HSE03 predicts that tetragonal YScInN₃ (I4mm, #107) ((100) in-plane biaxial strain of -1%) has a computed smallest direct gap of 1.481 eV.

DFT (PBEsol) gives trigonal Ga₂AlN₃ (P3m1, #156) ((0001) in-plane biaxial strain of -1.5%) a computed smallest direct gap of 2.381 eV. Experimentally, Ga2AlN3 (alloy, P63mc) has a band gap of 4.09 eV (film, photoluminescence peak).

DFT (PBE) gives Ba2GeTe3 (P-3m1) a computed smallest direct gap of 0.619 eV.

DFT (LDA) gives trigonal AlBNP (P3m1, #156) (at the lattice parameters of GaBNP) a computed smallest direct gap of 1.343 eV.

DFT (PBE) gives CaSnO3 (R-3) (at 3 GPa) a computed smallest direct gap of 3.351 eV.

HSE06@PBE predicts that Ge4Se3Te (Pm) (-1.2% biaxial strain in the (001) plane) has a computed smallest direct gap of 1.134 eV.

HSEsol predicts that trigonal LuCuS₂ (P3m1, #156) has a computed smallest direct gap of 3.111 eV.

PBEsol+D3(BJ) predicts that cubic perovskite LaAlO₃ (under uniaxial strain of +3% in the [111] direction) has a computed smallest direct gap of 3.229 eV. Experiment gives unstrained LaAlO3 (perovskite, R-3c) a band gap of 5.6 eV.